| crystal | symmetry | system | theory | remark | result | measured |
|---|---|---|---|---|---|---|
| AlCa₅Mg₄ | No. 123 | - | PBEsol | - | ΔEf -0.11 eV/atom | - |
| SbNi7O12 | Cm | - | r2SCAN | - | magnetic moment per atom 0.41 μ_B/atom | - |
| BiCl₆KMn | No. 149 | collinear AFM, moments changing sign from one (10-11) plane to the next | BEEF-vdW | - | magnetic moment per atom 0.00 μ_B/atom | - |
| AsCs₄Hg₂Sb | No. 38 | constrained to the Cs₄Au₂AsSb lattice | TASK | - | electronic density of states near the Fermi level (within about 0.2 eV) 0.302 states/eV per atom | - |
| ordered PtS₁.₆Se₀.₄ | No. 164 | at p = 1.5 GPa | HSE06+D3 | - | cell parameter a 3.567 Å; lattice parameter c 24.45 Å; density 8.564 g/cm3; average nearest-neighbor distance 2.392 Å; min. Pt–1NN distance 2.374 Å; maximum first-shell bond length around platinum 2.464 Å | - |
| Cd₂Hg₂S₂SeTe | No. 8 | Cm ordering | PBEsol | - | volume 28.2 Å3/atom | - |
| MoTi₂Zn₂Zr | No. 65 | uniaxial [001] strain of -3% | HSE12s | - | electronic density of states near the Fermi level (within about 0.2 eV) 0.678 states/eV per atom; strain energy 5.977 meV atom⁻¹; σ (uniaxial, tension positive) -4.075 GPa | - |
| TiB | Pnma | - | r2SCAN | - | cell parameter a 6.104 Å; unit-cell parameter b 3.047 Å; lattice parameter c 4.556 Å; density 4.599 g/cm3; average nearest-neighbor distance 2.080 Å; min. Ti–1NN distance 2.349 Å | a = 6.14, c = 4.57 Å (polycrystal, Debye-Scherrer X-ray powder diffraction, on the paper's own axes), density 4.56 g/cm³ (orthorhombic, theoretical density) |
| GeHf₃Ru₃Si₂ | No. 189 | - | r2SCAN | - | volume 15.8 Å3/atom | - |
| dolomite-type C₂CdMgO₆ | - | - | MACE-MPA-0 (machine-learned potential) | - | volume 10.7 Å3/atom | volume 10.30 Å³/atom (diffraction) |
| Nb2MoO6 | P-31m | - | r2SCAN | - | cell parameter a 5.105 Å; lattice parameter c 4.504 Å; density 6.171 g/cm3; average nearest-neighbor distance 2.017 Å | - |
| CdLaAu2Zn2 | P-3m1 | +2.25% uniaxial strain along [11-20], other dimensions held | r2SCAN | - | average nearest-neighbor distance 2.779 Å; min. La–1NN distance 3.256 Å; maximum first-shell bond length around lanthanum 3.538 Å | - |
| CuGeLa | No. 187 | (0001) in-plane biaxial strain of +0.75% | WC | - | lowest ω_opt(Γ) (< 0 if imaginary) 98.59 cm^-1 | - |
| Al₄Co₂Mn | No. 107 | - | MACE-MPA-0 (machine-learned potential) | not the ground state; doubtful: it relaxed to a cell whose proportions differ from the given one's by over 8% | lowest ω_opt(Γ) (< 0 if imaginary) 94.72 cm^-1 | - |
| Ga2Al8P4Sb5As | C2 | -1% biaxial strain in the (001) plane | M06 | - | calculated bandgap 1.92 eV | - |
| Pd2Pt2Si | Cmmm | - | PET-OMat-S (machine-learned potential) | - | Voigt–Reuss–Hill shear modulus 52.10 GPa; Hill-averaged Young's modulus 142.7 GPa; VRH Poisson's ratio 0.369; longitudinal wave velocity of the polycrystalline aggregate 4.333 km/s; transverse elastic wave velocity in the polycrystal 1.973 km/s; θD from the mean sound velocity 264.7 K | - |
| AgBaGaMg | No. 160 | - | PET-OMAD-S (machine-learned potential) | - | lowest ω_opt(Γ) (< 0 if imaginary) 60.08 cm^-1 | - |
| Ag₂BaGaSe₄ | No. 121 | - | PET-OMAD-S (machine-learned potential) | - | lowest ω_opt(Γ) (< 0 if imaginary) -47.77 cm^-1 | - |
| stannite-type CdCu₂GeTe₄ | - | under uniaxial strain of +2% in the [001] direction, other dimensions fixed | PBEsol | - | strain energy 2.254 meV atom⁻¹; σ (uniaxial, tension positive) 1.368 GPa | - |
| C4N4O4Ge | P21/c | on the lattice of C4N4O4Si | B3LYP | - | calculated Eg (direct) 7.109 eV | - |
| MoNbSe₂Te₂ | No. 156 | - | HISS | - | electronic density of states near the Fermi level (within about 0.2 eV) 0.472 states/eV per atom | - |
| Cd₄Se₂SnTe₃ | No. 166 | constrained to the Pb₄SnSe₂Te₃ lattice | WC | doubtful | electronic density of states near the Fermi level (within about 0.2 eV) 0.336 states/eV per atom | - |
| GaGeMn | No. 129 | (001) in-plane biaxial strain of +1.2% | WC | - | strain energy 3.543 meV atom⁻¹; ⟨σ∥⟩ (tension positive) 3.011 GPa | - |
| Ir₁₀VW | No. 44 | - | r2SCAN | - | volume 14.3 Å3/atom | - |
| chlorine (Cl) | No. 64 | - | r2SCAN+D3(BJ) | - | cell parameter a 6.298 Å; unit-cell parameter b 4.066 Å; lattice parameter c 8.172 Å; density 2.250 g/cm3; average nearest-neighbor distance 2.000 Å | a = 6.24, b = 4.48, c = 8.26 Å (113 K, diffraction, on the paper's own axes), density 2.038 g/cm³ (solid, solid at melting point) |
| GeSiC2 | R3m | at 4.5 GPa | HSE06 | - | calculated bandgap 0.00 eV | - |
| BeHg₃Te₅Zn | No. 6 | (001) plane strained biaxially by -3%, remaining dimensions unchanged | HSE06 | - | calculated Eg (direct) 0.892 eV; strain energy 18.70 meV atom⁻¹; ⟨σ∥⟩ (tension positive) -3.417 GPa | - |
| InS₂Sc | No. 194 | - | PET-OMAD-S (machine-learned potential) | - | Voigt–Reuss–Hill shear modulus 30.70 GPa; Hill-averaged Young's modulus 77.15 GPa; elastic tensor component C11 90.55 GPa; elastic tensor component C12 28.53 GPa; elastic tensor component C13 32.16 GPa; elastic tensor component C33 111.3 GPa | - |
| ZnPb4Se4Te | I4mm | - | HLE17 | - | calculated bandgap 0.87 eV | - |
| C₆Nb₂TiW₃ | No. 99 | - | SG4 | - | ΔEf -0.31 eV/atom | - |
| Cd₂S₃Sn₂Te | No. 99 | - | r2SCAN | - | electronic density of states near the Fermi level (within about 0.2 eV) 0.064 states/eV per atom | - |
| CdSiCl6 | R-3 | - | HSE06 | - | ΔEf -1.01 eV/atom | - |